DFT results

Crystal & Symmetry & Case & Theory & Remark & Result & observed \\
\hline
Si1 Yb1 & Cmcm & - & r²SCAN & - & cell volume per atom 22.9 Å^3/atom & - \\
InGa2AlO6 & R3 & neutral Al-on-In antisite, 40-atom cell, from the pure elements & PBEsol & - & formation energy -3.37 eV & - \\
Pb2Mg4I11Br & Pm & - & PBE+D3(BJ) & - & ρ 5.170 g/cm³; average nearest-neighbour interatomic distance 2.990 Å; lattice parameter a 7.272 Å; cell length b 4.209 Å; cell length c 20.99 Å; cell angle beta (conventional cell) 96.60 degrees & - \\
Ge1 O4 Si1 & P2$_1$ & - & PBEsol & - & lattice parameter a 4.999 Å; cell length b 5.037 Å; cell length c 7.036 Å & - \\
B2 N1 P1 & P3m1 & neutral $\mathrm{v_{P}}$ center, 36 atoms per supercell & PBEsol & - & net μ$_{spin}$ per cell 1 μB; largest on-site spin moment 0.135 μB & - \\
2H-MoTe2 & P63/mmc & sheet, 1 layer & HSE06@PBE & - & computed bandgap 1.67 eV & MoTe2 (P63/mmc): optical gap 1.1 eV (nanostructure, 1 layer, absorption spectrum) \\
Al3 Bi1 Ga1 Sb3 & Pmm2 & neutral $\mathrm{Sb_{Ga}}$ center, 32-atom supercell, referenced to the pure elements & r²SCAN+D4 & doubtful: it includes the strain energy of another functional's geometry & formation energy 1.99 eV & - \\
(10$\bar{1}$0)-oriented cinnabar HgTe surface & - & t$_{film}$ = 6.8 Å & PBE & - & E$_{vac}$ − E$_{CBM}$ 4.12 eV & HgTe (F-43m): electron affinity 5.5 eV \\
ZrTi3N4 & C2/m & - & r²SCAN & doubtful: it includes the strain energy of another functional's geometry & enthalpy of formation -1.92 eV/atom & - \\
Cl8 Li2 Mn1 Na4 & I4/mmm & neutral $\mathrm{Li_{Na}}$ center, 30 atoms per supercell & PBE & - & net μ$_{spin}$ per cell 10 μB; largest on-site spin moment 4.376 μB & - \\
C2 Ge3 Si3 Sn2 & Cm & - & r²SCAN & - & DOS within ~0.4 eV of E$_F$ 0.128 states/eV per atom & - \\
InGaN2 & P-4m2 & - & r²SCAN & - & Debye temperature from elastic constants 479.1 K & - \\
(100)-oriented H1 In1 O2 surface & Pmn2$_1$ & t$_{film}$ = 4.9 Å & revPBE+D3(BJ) & - & ionization potential 5.87 eV & - \\
γ-InSe & R3m & sheet, 3 layers & PBE+D3(BJ) & - & ionization potential 5.48 eV & - \\
FeNi2Ge & P4/mmm & Bi substituting for Ge, 25% Bi & PBEsol & not the ground state & DOS within ~0.4 eV of E$_F$ 0.938 states/eV per atom; spin polarization P close to the Fermi level -46.44 %; net μ$_{spin}$ per cell 9.216 μB; largest on-site spin moment 2.074 μB & - \\
gamma-MoC & P$\bar{6}$m2 & - & PET-OMat-S (machine-learned potential) & - & enthalpy of formation -0.21 eV/atom & formation enthalpy -8.4 kJ/mol (simple hexagonal, 298 K) \\